[r2SCANh] lithium manganese dioxide in P21/c: formation energy per atom = -2.21 eV per atom; vs measured: LiMnO2 (Pmmn): formation enthalpy = -839.4 kJ/mol (powder, 300 K)
[r2SCAN] RbSmGaH7 in P21: formation energy per atom = -0.39 eV per atom
[r2SCAN+rVV10] ZrCO4 in I41/amd: formation energy per atom = -2.51 eV per atom
[r2SCAN+rVV10] strontium triarsenide in C2/m: formation energy per atom = -0.75 eV per atom
[r2SCAN] Ba3ZnTiN4 in Pnna, without spin polarization: formation energy per atom = -1.01 eV per atom
[r2SCAN+rVV10] GeSeS in P-1: formation energy per atom = -0.33 eV per atom
[r2SCAN] ordered P2Se0.75S4.25 in C2: formation energy per atom = -0.15 eV per atom
[r2SCAN+rVV10] Bi2PdHfSe6 in C2/m: formation energy per atom = -0.67 eV per atom
[PBEsol] Ni3RuSb3 in P21: formation energy per atom = -0.21 eV per atom
[r2SCAN] LiNb3V8In4 in Pm-3m: formation energy per atom = -0.02 eV per atom
[r2SCAN] Ba2LaTi3H3O6 in P4/mmm: formation energy per atom = -2.47 eV per atom
[r2SCAN] Na2V3O7 in C2/m: formation energy per atom = -2.48 eV per atom